Ca6Bi2NS [Fm-3m] by r2SCAN+rVV10 -> 3d-projected local density of states at the Fermi level per eV per calcium atom 0.43, 6s-projected local density of states at the Fermi level per eV per bismuth atom 0.061, 6p-projected local density of states at the Fermi level per eV per bismuth atom 0.034, 2p-projected local density of states at the Fermi level per eV per nitrogen atom 0.008, 3p-projected local density of states at the Fermi level per eV per sulfur atom 0.007
Y2CrZnC [P4/mmm] by DFT (r2SCAN) -> ε2^inter(0.5 eV) 17, ε2^inter(0.75 eV) 26, ε2^inter(1 eV) 20, ε2^inter(1.25 eV) 16, ε2^inter(1.5 eV) 16, ε2^inter(2 eV) 16
τ-boride Hf2Co21B6 by DFT (r2SCAN) -> mean atoms-in-molecules (AIM) charge on Hf 1.64 e, mean atoms-in-molecules (AIM) charge on Co -0.01 e, mean atoms-in-molecules (AIM) charge on B -0.52 e
Ba3B2S6 [C2/c] by hybrid DFT (HSE06) -> theoretical energy gap 3.10 eV
Na2ThSnSe4 [P2/m] by r2SCAN+rVV10 -> electron density-of-states effective mass 1.3 m0, conduction band effective density of states Nc at 300 K 3.6e+19 cm^-3, energy distance from the lowest conduction band to the next 0.47 eV, effective mass (holes) 0.76 m0, hole DOS effective mass 2.3 m0, VB effective density of states at 300 K 8.5e+19 cm^-3
In2SnAs3 [Imm2] by r2SCAN+rVV10 -> density of states at the Fermi level with spin-orbit coupling 0.21 per eV per atom
Sr5Ga2Sn5 [C2/m] by DFT (r2SCAN) -> unscreened plasma energy of the conduction electrons 2.72 eV, smallest eigenvalue of the unscreened plasma frequency tensor 1.15 eV, lowest plasmon frequency 11.55 eV, −ε1/ε2 at 633 nm 0.01, total solar absorptance of an opaque surface 50 %, luminous transmittance of a 10 nm thick film 30 %
Ni8Rh [I4/mmm] by DFT (r2SCAN) -> 3d-projected local density of states at the Fermi level per eV per nickel atom 0.99, 4d-projected local density of states at the Fermi level per eV per rhodium atom 0.92
C20H32Cl2MnN4O12 [P-1] by r2SCAN+rVV10 -> me* 2.30 m0
ScHfIn6 [P4/mmm] by DFT (r2SCAN) -> ρλ figure of merit along the worst transport axis 16.7 ×10⁻¹⁶ Ω m²
CsK2FeH6 [I4/mmm] by DFT (r2SCAN) -> net magnetic moment μ 0.00 μ_B/atom
NaAlSe2 [I4/mcm] by DFT (r2SCAN) -> energy offset between the first and second valence bands 0.55 eV
TiFe4Si3 [P4/mmm] by DFT (r2SCAN) -> energy offset between the first and second valence bands 0.00 eV
NdNiIn4 [Cmcm] by DFT (r2SCAN) -> nearest-neighbour Ni–In distance 2.53 Å, minimum In–In interatomic distance 2.91 Å, nearest-neighbour Nd–In distance 3.23 Å
LiAc2TcO6 [P21/c] by DFT (r2SCAN) -> energy above the convex hull 0.0 meV atom⁻¹, atomization energy per atom 6.04 eV per atom, density 8.51 g/cm^3, DFT+SOC formation energy -2.842 eV per atom
La3Pd4Ge4 [Immm] by DFT (r2SCAN) (remark: metallic, and in good metals electrons carry most of the heat) -> electronic part of the thermal conductivity at 300 K derived from the electrical resistivity via the W–F law 8.8 W/mK, Pugh's ratio B/G 3.17, longitudinal elastic wave velocity (vl) 4.23 km s⁻¹, shear sound velocity 1.99 km s⁻¹, Debye velocity 2.24 km s⁻¹, characteristic Debye temperature Θ 241 K, minimum lattice thermal conductivity 0.59 W/mK [experiment: Debye temperature 256 K (U3Ni4Si4-type, calorimetric, thermal relaxation calorimetry)]